With r2SCAN, we obtain for CdHg3Se3Te [R3m, #160] a formation energy of -0.3 eV/atom.
With PBEsol, we obtain for Ti2ZnSn [P4/mmm, #123] a lowest zone-centre optic mode frequency (negative when imaginary) of 102.2 cm-1, a phonon contribution to the basal-plane electrical resistivity at 300 K of 35.14 micro-ohm cm, a phonon resistivity ρph parallel to c at T = 300 K of 59.47 micro-ohm cm, an electron-phonon mass enhancement parameter λ of 0.467 and an electronic mean free path ℓ at 300 K of 3.127 nm.
With PBEsol, we obtain for LaPtSb [P63/mmc] a Hill shear modulus of 34.16 GPa, a Hill-averaged Young's modulus of 91.79 GPa, an elastic stiffness coefficient c11 of 182.2 GPa, an elastic stiffness coefficient c12 of 127.5 GPa, an elastic stiffness coefficient c13 of 58.20 GPa and an elastic stiffness coefficient c33 of 104.0 GPa.
With OFR2, we obtain for Hf3NbCN3 [Pm-3m, #221] an atomic volume of 11 Å3/atom.
With M11-L, we obtain for SiGeS4 [I41/a, #88] a computed band gap Eg of 1.0 eV.
With PBEsol, we obtain for Pb2AsI [R-3m, #166] a formation energy of -0.4 eV/atom.
With optB86b-vdW, we obtain for Ti3Ta2NbFe3Ru3 [Cmm2, #35] a magnetization M of 0.2 μB per atom.
With rev-vdW-DF2, we obtain for Sn2Ge2STe2Se [Pm, #6] a lowest zone-centre optic mode frequency (negative when imaginary) of 22.57 cm-1.
Calculations on CaMg5As4 [P-3m1] (-1.5% biaxial strain in the (10-10) plane) with r2SCAN yield a lowest zone-centre optic mode frequency (negative when imaginary) of 65.66 cm-1.
With SevenNet-0 (machine-learned potential), we obtain for Ni5In [P-62m] an elastic stiffness coefficient c44 of 55.83 GPa, a νH of 0.350, a speed of sound (longitudinal, polycrystalline) of 4.864 km/s, a polycrystalline shear wave velocity of 2.337 km/s and an elastic Debye temperature θD of 339.7 K.
Calculations on Au2Al2SSe3 [C2, #5] with TASK yield an average electron effective mass of 0.56 m₀.
With r2SCAN, we obtain for TaVC [Cm, #8] a lattice constant a of 5.203 Å, a cell length b of 9.044 Å, a lattice parameter c of 4.736 Å, a ρ of 10.91 g/cm³, an avg. NN distance rNN of 2.060 Å and a conventional unit cell angle β of 90.55 °.
Experimentally, unstrained HgSe (F-43m) has a highest zone-centre phonon of 133 cm⁻¹ (90 K, Raman scattering). With LDA, we obtain for tiemannite (HgSe) (-0.5% [111] uniaxial strain) (remark: without LO-TO splitting) a highest optical phonon frequency at Γ of 138 cm-1.
Calculations on Cr4Ru [I4/m, #87] (+2% biaxial strain parallel to (001)) with PET-OMAD-S (machine-learned potential) yield a total energy per atom referenced to zero strain of 12.75 meV/atom and a ⟨σ∥⟩ (tension positive) of 8.676 GPa.
With r2SCAN+D3(BJ)-ATM, we obtain for Rb2TlAsO4 [Imm2, #44] a computed smallest direct gap of 4.143 eV.
Calculations on LiFeCl4 [Cmmm, #65] with PBE0 yield a magnetization M of 0.0 μB per atom.
With LDA, we obtain for Hf3TiCN3 [Amm2, #38] (remark: doubtful: it includes the strain energy of another functional's geometry) a formation energy of -1.9 eV/atom.
Calculations on B3NP2 [Imm2, #44] (+2.4% [001] uniaxial strain) with LDA yield a computed band gap Eg of 0.7 eV.
With PET-OMAD-S (machine-learned potential), we obtain for Ag2HgGeS4 [I-42m, #121] (-3% biaxial strain parallel to (001)) a total energy per atom referenced to zero strain of 6.749 meV/atom and a ⟨σ∥⟩ (tension positive) of -1.643 GPa.
Calculations on SrNiSeO6 [P312, #149] with LDA yield a bulk modulus K of 129 GPa.
With PET-MAD-S 1.6 (machine-learned potential), we obtain for InAlN2 [P-4m2] (at 1.5 GPa) (remark: doubtful) a directionally averaged lattice thermal conductivity κL at 300 K of 117.4 W m-1 K-1, a lattice thermal conductivity κ⊥ (normal to c) at 300 K of 133.0 W m-1 K-1, a κph ∥ c at 300 K of 86.13 W m-1 K-1 and an average lattice thermal conductivity of the isotopically pure crystal at 300 K of 118.9 W m-1 K-1.
Calculations on CdSnZn2Te4 [I-4, #82] (-1.5% [001] uniaxial strain) with r2SCAN+D3(BJ)-ATM yield a total energy per atom referenced to zero strain of 0.349 meV/atom and a stress along the uniaxial loading direction (positive for tension) of -0.217 GPa.
Calculations on Cd3Zn3S2Te4 [Cm, #8] (+1.5% equibiaxial strain in (001), other strain components zero) with LC-ωPBE yield a computed band gap Eg of 5.9 eV.
Calculations on LiAgAl2Te4 [I-4, #82] with HSE06 yield a computed band gap Eg of 2.7 eV.